Simulation summary

compound; space group; system; theory; remark; result; measured
Mg2GeSiO6; I41/acd; no spin; r2SCAN+U+rVV10; -; volume per atom 9.9 Å3/atom; -
tetragonal Mg5Fe3H20; I-4, #82; -; PBEsol; -; calculated min. direct gap 1.84 eV; -
monoclinic Mg2Ga2O5; C2/m, #12; -; r²SCAN; -; calculated bandgap 3.35 eV; -
tetragonal Sr4NiO5; I-4, #82; -; r2SCAN+U; -; "theoretical density 5.25 g/cm3; signed distance to the hull of all other phases (positive above) 51 meV/atom"; -
orthorhombic SrBr2; Pnma, #62; -; r²SCAN; -; net magnetic moment μ 0.00 μ_B/atom; -
tetragonal MnTiIrO6; P42nm, #102; -; r2SCAN+U; -; ΔHf -2.02 eV/atom; -
rhombohedral Mg3RuSn; R-3m, #166; -; r2SCAN+rVV10; -; net magnetic moment μ 0.00 μ_B/atom; -
monoclinic CaCrSi2O6; C2/c, #15; -; r2SCAN+U; -; net magnetic moment μ 0.00 μ_B/atom; -
trigonal PtHf2S5; P-3m1, #164; -; r2SCAN+rVV10; -; volume per atom 21.3 Å3/atom; -
rhombohedral CrTeI(01-18); R3m, #160; -; r2SCAN+rVV10; may be polar; specific surface energy 0.45 J/m²; -
Fe2WO6; Cc; -; r2SCAN+U; -; "shear modulus G 27 GPa; Young's modulus 76 GPa"; -
triclinic Ta2NbO8; P-1, #2; -; r²SCAN; -; "shear modulus G 77 GPa; Young's modulus 201 GPa"; -
monoclinic CaMnBeP2; P21/m, #11; -; r²SCAN; -; "shear modulus G 54 GPa; Young's modulus 130 GPa"; -
tetragonal La3Mn2N6; I4/mmm, #139; double counting: following, bands: pbesol, kelvin: 600; PBEsol+DMFT at 600 K; -; relative DMFT spectral weight of the magnetic ions at the poorer gap edge (taken as 0 for no gap or a gap set by a wide band) 0.00 %; -
tetragonal Ti3OsIr; P4/mmm, #123; non-spin-polarized; r²SCAN; -; ΔHf -0.76 eV/atom; -
monoclinic Zn3TiN2; Cm, #8; non-spin-polarized; r²SCAN; -; "theoretical density 5.69 g/cm3; E_coh 3.74 eV/atom; density of states at the Fermi level 0.099 per eV per atom"; -
Cu4SiO6; I-42d; -; r2SCAN+U; -; "shear modulus G 30 GPa; Young's modulus 83 GPa"; -
orthorhombic Cu4SnO4; Immm, #71; -; r2SCAN+rVV10; -; calculated min. direct gap 0.85 eV; -
orthorhombic TiMnSi; Pnma, #62; -; r²SCAN; -; "theoretical density 5.12 g/cm3; signed distance to the hull of all other phases (positive above) 13 meV/atom; E_coh 4.85 eV/atom; density of states at the Fermi level 0.21 per eV per atom"; -
orthorhombic Cr2Se2S(100); Pbcn, #60; -; r2SCAN+rVV10; -; specific surface energy 0.77 J/m²; -
trigonal AuGeNbO5; P3, #143; -; r²SCAN; -; "theoretical density 7.66 g/cm3; signed distance to the hull of all other phases (positive above) 86 meV/atom; E_coh 5.37 eV/atom"; -
Fe3Co4Sb; P4/mmm; -; r²SCAN; -; net magnetic moment μ 2.04 μ_B/atom; -
Ta8Fe16Zn3Ge5; P4/mmm; -; r²SCAN; -; "shear modulus G 95 GPa; Young's modulus 239 GPa"; -
tetragonal ordered Mg0.25Zn0.75Ni; I4/mmm, #139; -; r²SCAN; -; calculated bandgap 0.00 eV; -
rhombohedral WO3; R3c, #161; -; r2SCAN+rVV10; -; ΔHf -2.32 eV/atom; WO3 (P21/c): formation enthalpy -842.9 kJ/mol
orthorhombic Cs2LiGaI6; Imm2, #44; -; r2SCAN+rVV10; -; volume per atom 43.3 Å3/atom; -
monoclinic Sb2O5; C2/c, #15; gap: G0W0, wavelength: 589, thickness: 500; r2SCAN with independent particles and G0W0's gap; -; "difference in optical absorption threshold between polarizations 0.17 eV; linear absorption coefficient at a wavelength of 589 nm 0.00 per μm; maximum theoretical power conversion efficiency (PCE) of a solar absorber layer 500 nm thick 3.1 %; ion-clamped dielectric constant within the independent-particle approximation (IPA) 3.95; Abbe coefficient 22.1"; -
monoclinic Hg2CdO2; C2/m, #12; -; r²SCAN; -; "theoretical density 10.53 g/cm3; E_coh 2.20 eV/atom"; -
triclinic La2Ag8Sn2O11; P1, #1; -; r2SCAN+rVV10; -; ΔHf -1.39 eV/atom; -
triclinic Fe21Ti9O40; P1, #1; -; r2SCAN+U; -; "theoretical density 4.80 g/cm3; signed distance to the hull of all other phases (positive above) 13 meV/atom"; -
Ba3SrCa4Re8O24; Pm; -; HSE06; -; net magnetic moment μ 0.00 μ_B/atom; -
trigonal SrLa2SnTe2; P-3m1, #164; -; r²SCAN; -; volume per atom 36.4 Å3/atom; -